CuH (P63mc) by SCAN => lattice constant a 2.819 Å, lattice constant c 4.517 Å; vs observed: a = 2.899, c = 4.623 Å (wurtzite)
claudetite (As2O3) (P2_1/c) by rev-vdW-DF2 => lattice constant a 4.545 Å, lattice constant b 12.940 Å, lattice constant c 6.788 Å, cell angle β 127.15 degrees; vs observed: a = 4.546, b = 13.001 Å (X-ray diffraction, on the paper's own axes)
Hf2InC MAX phase (P6_3/mmc) by revPBE+D3 => lattice constant a 3.291 Å, lattice constant c 14.699 Å; vs observed: a = 3.304 Å (powder, X-ray diffraction)
rhombohedral Sb (R-3m) by optB88-vdW => lattice constant a 4.386 Å, lattice constant c 11.555 Å; vs observed: a = 4.307, c = 11.273 Å (A7, 299 K)
antifluorite Na2S by PBE => lattice constant a 6.571 Å; vs observed: a = 6.539 Å (antifluorite)
Mg3Al2Si3O12 (Ia-3d) by vdW-DF-cx => lattice constant a 11.498 Å; vs observed: a = 11.459 Å (pyrope, synthetic end member)
Na2SO3 (P-3) by B3LYP => lattice constant a 5.498 Å, lattice constant c 6.202 Å; vs observed: a = 5.459, c = 6.165 Å
L12 TiRh3 by LAK => lattice constant a 3.879 Å; vs observed: a = 3.845 Å (AuCu3 type)